{"formula": "CoPS", "sg": "Pmn21", "xc": "DFT-r2SCAN", "calculated direct band gap [eV]": 1.095}
{"formula": "SrCuP", "sg": "F-43m, no. 216", "xc": "evGW0@r²SCAN", "calculated direct band gap [eV]": 0.660}
{"formula": "HgZn2SeTe2", "sg": "Imm2, no. 44", "case": "+0.5% uniaxial strain along [010]", "xc": "HISS", "calculated direct band gap [eV]": 1.431, "strain-induced change in total energy [meV per atom]": 0.143, "uniaxial tensile stress (negative in compression) [GPa]": 0.323}
{"formula": "As4Se4Br3Cl", "sg": "Cm, no. 8", "case": "on the lattice of Sb4Se4Br3Cl", "xc": "r²SCAN+rVV10", "calculated direct band gap [eV]": 0.946}
{"formula": "gamma-H4NBr", "sg": "P4/nmm", "case": "+1.5% uniaxial strain along [100]", "xc": "HSE06+D3", "calculated direct band gap [eV]": 5.628, "strain-induced change in total energy [meV per atom]": 0.060, "uniaxial tensile stress (negative in compression) [GPa]": 0.303}
{"formula": "Li2CdGeSe2S2", "sg": "P1, no. 1", "xc": "rev-vdW-DF2", "calculated direct band gap [eV]": 2.098}
{"formula": "CH4", "sg": "I-43m, no. 217", "case": "at 1 GPa", "xc": "r²SCAN+D4", "calculated direct band gap [eV]": 8.724}
{"formula": "Cd4SSe3", "sg": "R3m", "case": "+2% biaxial strain in the (0001) plane", "xc": "DFT (LDA)", "calculated direct band gap [eV]": 0.363}
{"formula": "Sr2SnO4", "sg": "Cmce, no. 64", "case": "at 5 GPa", "xc": "r²SCAN+D3(BJ)", "calculated direct band gap [eV]": 4.179, "lab value": "Sr2SnO4 (Cmce) at ambient pressure: optical gap = 4.6 eV (roughly, at an unstated temperature, by optical absorption)"}
{"formula": "zinc blende AlN", "case": "+4.5% uniaxial strain along [001]", "xc": "evGW@r²SCAN", "calculated direct band gap [eV]": 6.481, "lab value": "AlN (F-43m): smallest direct gap = 5.93 eV (film, spectroscopic ellipsometry)"}
{"formula": "Ba2MgTe2I2", "sg": "I4/mmm", "xc": "DFT-HSE06", "calculated direct band gap [eV]": 2.153}
{"formula": "SnS2", "sg": "R-3m", "xc": "HSE06+D3(BJ)", "calculated direct band gap [eV]": 2.275, "lab value": "SnS2 (CdI2 type, P-3m1): smallest direct gap = 2.88 eV (single crystal, forbidden direct transitions, optical absorption)"}
{"formula": "zinc blende BeO", "case": "+2% biaxial strain in the (110) plane", "xc": "MS-B86bl", "calculated direct band gap [eV]": 7.397, "lab value": "unstrained BeO (P63mc): band gap = 10.59 eV (ground-state structure, not zinc-blende; at Γ)"}
{"formula": "BiNbO4", "sg": "C2", "xc": "DD-r²SCANH", "calculated direct band gap [eV]": 5.213, "median energy of optical excitations [eV]": 8.379, "lab value": "BiNbO4 (P-1): band gap = 3.36 eV (powder, diffuse reflectance)"}
{"formula": "HfSnO4", "sg": "Cmmm, no. 65", "xc": "mTASK", "calculated direct band gap [eV]": 4.097}
{"formula": "K2LiAlH6", "sg": "Fm-3m, no. 225", "xc": "HSEsol", "calculated direct band gap [eV]": 3.893}